LaNRu₂Si₂ [I4/mmm, no. 139], ε = +3% along [110], all other strain components zero; PET-OMat-S (machine-learned potential) (remark: without LO-TO splitting); highest optical phonon frequency at Γ: 922 cm^-1
Li2CdSnS4 [I-42m], +3% biaxial strain in the (001) plane; r2SCAN; frequency of the lowest Γ-point optical mode (negative values denote imaginary frequencies): 72.65 cm^-1; average high-frequency dielectric constant: 4.792; long-wavelength index of refraction (isotropic average): 2.189; double refraction (ne − no): -0.112
AlGa₂Te₃ [C2/m, no. 12], ε_[010] = -1.2%, uniaxial; PET-OMat-S+D3(BJ) (machine-learned potential); energy difference ΔE with respect to the unstrained lattice: 0.887 meV atom⁻¹; uniaxial stress (tension positive): -0.785 GPa
LiRh [P6̄m2, no. 187]; PBEsol; calculated electronic band gap: 0.00 eV [lab value: band gap = 0 eV (a metal, no gap)]